{"compound": "L12 Co3Ta", "space_group": "Pm-3m, No. 221", "system": "uniaxially strained by -1% along [001]", "method": "PBEsol", "mass density [g/cm^3]": 12.89, "average nearest-neighbor distance [Å]": 2.530, "shortest Ta–neighbor distance in the first coordination shell [Å]": 2.530, "maximum distance from Ta to its first-shell neighbors [Å]": 2.547, "mean ε_trans [%]": 0.336, "experiment": "unstrained Co3Ta (α, Cu3Au type, Pm-3m): density = 12.25 g/cm³ (X-ray density, metastable phase, X-ray diffraction)"}
{"compound": "TaV3", "space_group": "Fm-3m, No. 225", "method": "PBEsol", "mass density [g/cm^3]": 9.761, "average nearest-neighbor distance [Å]": 2.642, "unit-cell parameter a [Å]": 6.101, "average distance from V to its 8 nearest neighbors [Å]": 2.642, "average distance from Ta to its 8 nearest neighbors [Å]": 2.642}
{"compound": "cubic Laves phase Pd2Sr", "space_group": "Fd-3m, No. 227", "method": "PBEsol", "mass density [g/cm^3]": 8.483, "average nearest-neighbor distance [Å]": 2.908, "unit-cell parameter a [Å]": 7.778, "average nearest-neighbor distance at the 6-coordinate Pd site [Å]": 2.750, "experiment": "density = 8.474 g/cm³ (Cu2Mg type (C15)), a = 7.826 Å (diffraction)"}
{"compound": "cubic CdSe", "space_group": "F-43m, No. 216", "system": "biaxial ε∥ = +1%, (001) plane", "method": "PBEsol", "mass density [g/cm^3]": 5.620, "average nearest-neighbor distance [Å]": 2.639, "shortest Se–neighbor distance in the first coordination shell [Å]": 2.639, "maximum distance from Se to its first-shell neighbors [Å]": 2.639, "perpendicular strain ε⊥ along the (001) normal [%]": -1.439, "experiment": "unstrained CdSe (zincblende, F-43m): density = 5.67 g/cm³"}
{"compound": "cubic AlAs", "system": "uniaxially strained by -3% along [110]", "method": "PBEsol", "mass density [g/cm^3]": 3.752, "average nearest-neighbor distance [Å]": 2.439, "shortest As–neighbor distance in the first coordination shell [Å]": 2.439, "maximum distance from As to its first-shell neighbors [Å]": 2.457, "mean ε_trans [%]": 0.755, "experiment": "unstrained AlAs (zincblende, F-43m): density = 3.76 g/cm³"}
{"compound": "beta-Cu3Sb", "method": "PBEsol", "mass density [g/cm^3]": 9.018, "average nearest-neighbor distance [Å]": 2.653, "unit-cell parameter a [Å]": 6.128, "average nearest-neighbor distance at the 8-coordinate Cu site [Å]": 2.653, "experiment": "a = 6.01 Å (D0_3 (BiF3 type))"}
{"compound": "AlB2-type B2Y", "method": "PBEsol", "mass density [g/cm^3]": 5.173, "average nearest-neighbor distance [Å]": 2.156, "unit-cell parameter a [Å]": 3.272, "cell length c [Å]": 3.826, "average nearest-neighbor distance at the 12-coordinate Y site [Å]": 2.689, "experiment": "density = 5.05 g/cm³ (AlB2 type, calculated from the unit cell), a = 3.304, c = 3.846 Å (AlB2 type)"}
{"compound": "D022 Ga3Ta", "method": "PBEsol", "mass density [g/cm^3]": 10.52, "average nearest-neighbor distance [Å]": 2.670, "unit-cell parameter a [Å]": 3.776, "cell length c [Å]": 8.633, "average nearest-neighbor distance at the 12-coordinate Ga site [Å]": 2.802, "experiment": "a = 3.796, c = 8.704 Å (D022)"}
{"compound": "AlNTi2", "space_group": "P63/mmc, No. 194", "method": "PBEsol", "mass density [g/cm^3]": 4.411, "average nearest-neighbor distance [Å]": 2.250, "unit-cell parameter a [Å]": 2.965, "cell length c [Å]": 13.53, "average nearest-neighbor distance at the 6-coordinate N site [Å]": 2.062, "experiment": "density = 4.31 g/cm³ (hexagonal H phase, 298 K, calculated from lattice parameters), a = 2.989, c = 13.615 Å (powder, XRD)"}
{"compound": "CdTe2Zn", "space_group": "P-4m2, No. 115", "method": "PBEsol", "mass density [g/cm^3]": 5.805, "average nearest-neighbor distance [Å]": 2.685, "unit-cell parameter a [Å]": 4.429, "cell length c [Å]": 6.316, "average nearest-neighbor distance at the 4-coordinate Zn site [Å]": 2.648}
{"compound": "C2CaCdO6", "space_group": "R-3, No. 148", "method": "PBEsol", "mass density [g/cm^3]": 3.831, "average nearest-neighbor distance [Å]": 1.498, "unit-cell parameter a [Å]": 4.977, "cell length c [Å]": 16.52, "average distance from Ca to its 6 nearest neighbors [Å]": 2.339, "average distance from Cd to its 6 nearest neighbors [Å]": 2.305}
{"compound": "BAlP2", "space_group": "P-4m2", "method": "PBEsol", "mass density [g/cm^3]": 2.636, "average nearest-neighbor distance [Å]": 2.111, "unit-cell parameter a [Å]": 3.471, "cell length c [Å]": 5.216, "average nearest-neighbor distance at the 4-coordinate B site [Å]": 2.043}
{"compound": "BiFeV", "space_group": "F-43m, No. 216", "method": "PBEsol", "mass density [g/cm^3]": 10.44, "average nearest-neighbor distance [Å]": 2.536, "unit-cell parameter a [Å]": 5.857, "average nearest-neighbor distance at the 4-coordinate Bi site [Å]": 2.536}
{"compound": "IrRhNiAl3", "space_group": "P4mm", "method": "PBEsol", "mass density [g/cm^3]": 9.426, "average nearest-neighbor distance [Å]": 2.535, "unit-cell parameter a [Å]": 2.956, "cell length c [Å]": 8.764, "average nearest-neighbor distance at the 14-coordinate Rh site [Å]": 2.734}
{"compound": "Ca3PCl3", "space_group": "Pm-3m", "system": "-1.5% biaxial strain in the (001) plane", "method": "PBEsol", "mass density [g/cm^3]": 2.466, "average nearest-neighbor distance [Å]": 2.771, "shortest P–neighbor distance in the first coordination shell [Å]": 2.771, "maximum distance from P to its first-shell neighbors [Å]": 2.824, "perpendicular strain ε⊥ along the (001) normal [%]": 0.396}
{"compound": "GaTiY", "space_group": "P4/nmm, No. 129", "method": "PBEsol", "mass density [g/cm^3]": 5.457, "average nearest-neighbor distance [Å]": 2.816, "unit-cell parameter a [Å]": 4.054, "cell length c [Å]": 7.649, "average nearest-neighbor distance at the 9-coordinate Ga site [Å]": 2.891}